Computed values

crystal, symmetry, case, measured, functional, remark, result
BaSn5, No. 191, -, "a = 5.37, c = 7.097 Å (hexagonal, single crystal, 300 K, single-crystal X-ray diffraction)", DFT (PBEsol), -, lattice parameter a 5.332 Å; lattice parameter c 7.057 Å; density 6.985 g/cc; mean nearest-neighbor separation 3.147 Å
Bi2Te3-type In2Te3, No. 166, -, -, optB88-vdW, -, average DOS within approximately ±0.2 eV of the Fermi level 0.301 states/eV per atom
SnSi4C5, P3m1, -, -, WC, -, hole effective mass mh* harmonically averaged over directions 0.603 m0
Al3NP2, No. 156, -, -, DFT (r2SCAN), -, atomic volume 16.8 Å3/atom
Mg2Mn3AlS8, No. 166, lattice fixed to that of Mg2Mn3AlSe8, -, vdW-DF-cx, -, net magnetic moment μ 0.86 μ_B/atom
FeBN2, No. 187, -, -, rev-vdW-DF2, doubtful, lattice parameter c 6.191 Å
Na2TaSbO6, No. 225, under 12 GPa, -, HSEsol, -, theoretical bandgap 5.47 eV
tetragonal TlInSe2, No. 140, -, "smallest direct gap = 1.36 eV (TlSe type, single crystal, forbidden direct transition fit, optical absorption)", hybrid DFT (HSE06), -, theoretical minimum direct band gap 1.210 eV
In3Ga2Al2P7, No. 160, biaxially strained by +2.4% in the (10-10) plane, -, PET-OMat-S (machine-learned potential), -, atomic volume 23.9 Å3/atom
alpha-Bi2SeO5, -, biaxially strained by -1.5% in the (100) plane, -, r²SCAN+D3(BJ), -, hole effective mass mh* harmonically averaged over directions 1.804 m0; strain energy 2.841 meV per atom; mean biaxial stress (tension positive) -1.710 GPa
TaNb4CN4, No. 38, -, -, DFT (r2SCAN), -, lattice parameter a 2.872 Å; lattice parameter b 2.971 Å; lattice parameter c 25.71 Å; density 9.395 g/cc; mean nearest-neighbor separation 2.225 Å; shortest bond length from N to its first coordination sphere 2.196 Å
C15 Laves phase BaPd2, No. 227, biaxially strained by +1.6% in the (001) plane, -, DFT (LDA), doubtful, average DOS within approximately ±0.2 eV of the Fermi level 0.234 states/eV per atom
nitratine (NaNO3), -, +0.75% shear deformation between [0001] and [11-20], -, HSE06@PBE, -, theoretical bandgap 5.22 eV
PbZrO3, No. 99, biaxially strained by +1.2% in the (100) plane, -, DFT (PBE), doubtful, hole effective mass mh* harmonically averaged over directions 0.578 m0
CoFePt2, No. 123, -, -, DFT (PBEsol), not the ground state, ΔEf -0.11 eV atom⁻¹
SnGe, F-43m, -, -, WC, -, polycrystalline transverse sound velocity 2.354 km/s; elastic Debye temperature θD 252.9 K
LaRu4P12, No. 204, "-2.4% biaxial strain in (111), no Poisson relaxation", -, DFT (r2SCAN), -, mean nearest-neighbor separation 2.310 Å; shortest bond length from P to its first coordination sphere 2.243 Å; longest P bond length in the first coordination shell 2.341 Å
BiSb3SeTe5, No. 8, -, -, DFT (LDA), doubtful: it includes the strain energy of another functional's geometry, ΔEf -0.16 eV atom⁻¹
BiS2, No. 164, -, -, PET-OMat-S (machine-learned potential), doubtful: it includes the strain energy of another functional's geometry, ΔEf 0.00 eV atom⁻¹
ordered Na0.5Li0.5NbO2, No. 164, -, -, PET-MAD-S 1.6 (machine-learned potential), -, atomic volume 10.2 Å3/atom
ordered Al0.25Ga0.75As0.25P0.75, No. 160, -, -, DFT (PBE), -, ΔEf -0.44 eV atom⁻¹
Pb3Zr2TiO9, No. 6, -, -, optB86b-vdW, -, hole effective mass mh* harmonically averaged over directions 0.573 m0
GaAl2N3, No. 156, biaxially strained by -1% in the (0001) plane, -, PET-MAD-S 1.6+D3(BJ) (machine-learned potential), -, atomic volume 10.5 Å3/atom
ordered Hf0.25Zr0.25Ti0.5O2, No. 82, biaxially strained by +2.4% in the (001) plane, -, DFT (PBE), -, lattice parameter a 5.107 Å; lattice parameter c 10.34 Å; density 6.077 g/cc; mean nearest-neighbor separation 1.931 Å; shortest bond length from O to its first coordination sphere 1.875 Å; longest O bond length in the first coordination shell 1.876 Å
TiTaAl6, No. 65, biaxially strained by -3% in the (010) plane, -, PET-OMAD-S (machine-learned potential), -, strain energy 27.31 meV per atom; mean biaxial stress (tension positive) -9.915 GPa
beta′-AgZn, Pm-3m, -0.5% uniaxial strain along [111], -, DFT (PBE), -, average DOS within approximately ±0.2 eV of the Fermi level 0.250 states/eV per atom; Fermi velocity averaged over the Fermi surface 14.03 10⁵ m/s; strain energy 0.123 meV per atom; tension-positive uniaxial stress -0.481 GPa
orthorhombic LaGaO3, No. 62, -, band gap = 4.4 eV, DFT (LDA), -, theoretical minimum direct band gap 3.226 eV
ordered GaTe0.5Se0.5, -, "ultrathin sheet, uniaxially strained by +4.5% along a shortest lattice vector, transverse dimensions unchanged", -, hybrid DFT (HSE06), -, theoretical bandgap 1.77 eV
BaSeO4, No. 216, -, BaSeO4 (Pnma): volume = 15.65 Å³/atom (diffraction), DFT (PBE), -, atomic volume 19.2 Å3/atom
ZrTi7N8, P2/m, -, -, LAK, doubtful: it includes the strain energy of another functional's geometry, ΔEf -1.79 eV atom⁻¹
HfNb2CrC4, No. 160, -, -, LDA (VWN), -, net magnetic moment μ 0.20 μ_B/atom
AgCu5Sn2, No. 6, -, -, optB88-vdW, doubtful: it includes the strain energy of another functional's geometry, ΔEf 0.19 eV atom⁻¹